Comparing methods with experiment: volume

### PrTiGe (P4/nmm)
| source | value | notes |
|---|---|---|
| LDA | 21.25 Å³/atom | calculated |
| r²SCAN | 23.13 Å³/atom | calculated |
| GGA-PBEsol | 21.05 Å³/atom | calculated |
| measured | 22.24 Å³/atom | diffraction |

### C6H14CuO8 (P21/c)
| source | value | notes |
|---|---|---|
| r2SCAN+rVV10 | 8 Å³/atom | calculated |
| measured | 8.71 Å³/atom | 292 K, diffraction |

### Li3NdBi2 (P-3m1)
| source | value | notes |
|---|---|---|
| GGA-PBEsol | 23.05 Å³/atom | calculated |
| r²SCAN | 23.73 Å³/atom | calculated |
| r2SCAN+rVV10 | 23.44 Å³/atom | calculated |
| measured | 23.26 Å³/atom | 200 K, diffraction |

### (C5H6N5)2Cl2·H2O (P2/c)
| source | value | notes |
|---|---|---|
| HSE06+D3 | 10.06 Å³/atom | calculated |
| r2SCAN+rVV10 | 9.76 Å³/atom | calculated |
| measured | 10.00 Å³/atom | 90 K, diffraction |

### Na2Gd2MgSi4O12F2 (P21/c)
| source | value | notes |
|---|---|---|
| r²SCAN | 12.09 Å³/atom | calculated |
| measured | 12.16 Å³/atom | diffraction |

### V2Te2O7F2 (P-1)
| source | value | notes |
|---|---|---|
| r2SCAN+U+rVV10 | 12.72 Å³/atom | calculated |
| r2SCAN+rVV10 | 12.71 Å³/atom | calculated |
| measured | 13.18 Å³/atom | 293 K, diffraction |

### Na5Au10Ga16 (P63/m)
| source | value | notes |
|---|---|---|
| r²SCAN | 18.47 Å³/atom | calculated |
| measured | 18.51 Å³/atom | 293 K, diffraction |

### Na2Zn(PO4)(OH) (P21/c)
| source | value | notes |
|---|---|---|
| r²SCAN | 11.73 Å³/atom | calculated |
| r2SCAN+rVV10 | 11.54 Å³/atom | calculated |
| measured | 11.90 Å³/atom | 298 K, diffraction |

### beta-In2S3
| source | value | notes |
|---|---|---|
| LDA | 23.05 Å³/atom | calculated |
| HSE | 24.01 Å³/atom | calculated |
| r²SCAN | 24.06 Å³/atom | calculated |
| measured | 23.49 Å³/atom | 293 K, diffraction |

### DyAuGe (P63mc)
| source | value | notes |
|---|---|---|
| r²SCAN | 20.71 Å³/atom | calculated |
| GGA-PBEsol | 20.38 Å³/atom | calculated |
| MACE-MPA-0 (machine-learned potential) | 21.14 Å³/atom | calculated |
| measured | 20.46 Å³/atom | diffraction |

### Cs3As5O9 (P31m)
| source | value | notes |
|---|---|---|
| GGA-PBE | 24.19 Å³/atom | calculated |
| GGA-PBEsol | 22.18 Å³/atom | calculated |
| r²SCAN | 22.68 Å³/atom | calculated |
| measured | 21.95 Å³/atom | diffraction |

### K3TaF8 (P63mc)
| source | value | notes |
|---|---|---|
| HSE | 15.99 Å³/atom | calculated |
| r²SCAN | 15.23 Å³/atom | calculated |
| r2SCAN+rVV10 | 14.75 Å³/atom | calculated |
| measured | 15.53 Å³/atom | 298 K, diffraction |

### CsClO3 (R3m)
| source | value | notes |
|---|---|---|
| LDA | 17.31 Å³/atom | calculated |
| GGA-PBEsol | 19.29 Å³/atom | calculated |
| r²SCAN | 19.62 Å³/atom | calculated |
| measured | 19.67 Å³/atom | 298 K, diffraction |

### C18H20N2NiO4 (P-1)
| source | value | notes |
|---|---|---|
| r2SCAN+rVV10 | 8.44 Å³/atom | calculated |
| measured | 8.85 Å³/atom | 100 K, diffraction |
| measured | 9.30 Å³/atom | 293 K, diffraction |

### K5AuO2I2 (Pbam)
| source | value | notes |
|---|---|---|
| GGA-PBEsol | 27 Å³/atom | calculated |
| r²SCAN | 27.92 Å³/atom | calculated |
| GGA-PBE | 29.23 Å³/atom | calculated |
| measured | 27.84 Å³/atom | diffraction |

### molybdomenite (PbSeO3)
| source | value | notes |
|---|---|---|
| r²SCAN | 15.98 Å³/atom | calculated |
| GGA-PBEsol | 15.62 Å³/atom | calculated |
| HSE | 16.42 Å³/atom | calculated |
| measured | 15.93 Å³/atom | diffraction |
| measured | 16.00 Å³/atom | diffraction |